Computed values

CuPt-ordered GaAlAs2 was studied in r²SCAN, where its electronic permittivity by r2SCAN equals 9.80.
A dilute Ge solute in zirconium niobium carbide ZrNb5C5 (C2/m) was studied in r²SCAN, where its heat of solution of Ge on C's site equals 2.42 eV, its heat of solution of Ge on C's site at saturation equals 3.56 eV and its change of volume by one atom of Ge on C's site equals 14.1 Å³.
the tungsten molybdenum selenide W17MoSe36 (P-6m2) was studied in HSE06+D3, where its density equals 9.86 g/cm³ and its energy above competing phases equals 0 meV/atom.
The (100) surface of NiO (Fm-3m) was studied in r²SCAN, where its adsorption energy of O by r2SCAN equals 3.13 eV, its adsorption energy of Cl by r2SCAN equals 0.34 eV and its adsorption energy of O less that of Cl by r2SCAN equals 2.79 eV.
Within r2SCAN+U, the strontium iron titanium oxide Sr3FeTiO7 (I4mm) is found to have a bulk modulus of 146 GPa.
the barium neptunium oxide BaNpO4 (Pbcm) was studied in r²SCAN, where its volume equals 15.9 Å³ per atom.
CsSb2O4(PO4) (C2/m) was studied in r2SCAN+rVV10, where its volume equals 16.1 Å³ per atom. In experiments on it, the volume is 15.97 Å³/atom (diffraction).
Within r²SCAN, the lead iridium oxide PbIr2O6 (P-31m) is found to have a density of 9.38 g/cm³, an energy above competing phases of 73 meV/atom, a cohesive energy of 4.71 eV/atom and a states at Fermi level of 0.35 per eV per atom.
the bismuth tungsten oxide Bi6WO12 (R-3) was studied in DD-r2SCANH with spin-orbit coupling, where its theoretical band gap equals 3.20 eV.
The (001) surface of NbCoRu (Imma) was studied in r²SCAN, where its surface energy equals 2.62 J/m².
Ni4Ta2O9 (P-3c1) was studied in r2SCAN+U, where its elongation of the equilibrium shape equals 1.04, its flatness of the equilibrium shape equals 1, its share of the equilibrium shape on its main form of face equals 41 %, its mean surface energy of the equilibrium shape equals 1.23 J/m², its formation energy of a 5 nm particle equals -2.046 eV per atom and its sphericity of the equilibrium shape equals 0.92.
Within r²SCAN, ZrNiCd (Cmcm) is found to have a theoretical band gap of 0.00 eV.
LuY7Mo8F48 (R-3) was studied in r2SCAN+U (remark: the magnetic order is undecided), where its net magnetic moment equals 0.00 μB per atom.
Within r²SCAN, Ba2Si5N8 (Pmn21) (gap: HSE06, wavelength: 589, thickness: 500) is found to have a theoretical Kane energy of the transition across the least direct gap of 0.03 eV.
A neutral vacancy on the nitrogen sublattice in calcium beryllium nitride CaBe2N2 (I4/mcm) was studied in r²SCAN, where its change of the net moment by a vacancy equals 1 μB.
Within r²SCAN, YThZn17 (R3m) is found to have a shear modulus of 66 GPa and a Young's modulus of 163 GPa.
Within GW (G0W0 from r2SCAN), the lead mercury titanium oxide Pb7HgTi12O32 (Cm) (start: r²SCAN) is found to have a theoretical band gap of 2.99 eV.
Within r²SCAN, a (10-11) slab of tantalum vanadium carbide TaV2C (P63/mmc) is found to have a surface energy of 2.75 J/m².
the titanium vanadium carbide Ti5VC4 (C2/m) was studied in r²SCAN, where its formation energy equals -0.77 eV per atom.
GST124 (R3m) was studied in r2SCAN+D4, where its density equals 6.22 g/cm³ and its energy above competing phases equals 16 meV/atom. In experiments on GeSb2Te4 (stable, layered, R-3m), the density is 6.467 g/cm³ (calculated from lattice parameters).
Within HSE06, titanium pyroarsenate (C2/c) is found to have a theoretical band gap of 4.58 eV.
Within r²SCAN, the palladium silver phosphide Pd5AgP (P4/mmm) is found to have a bulk modulus of 165 GPa.
Within DD-r2SCANH with spin-orbit coupling, CuGaOS (P21/c) is found to have a theoretical band gap of 1.57 eV.
A (011) slab of Y-Cu compound Y3Cu11 (Immm) was studied in r²SCAN (remark: on (011), next to Cu and Y), where its energy of CH4's fragments side by side in r2SCAN equals -0.20 eV.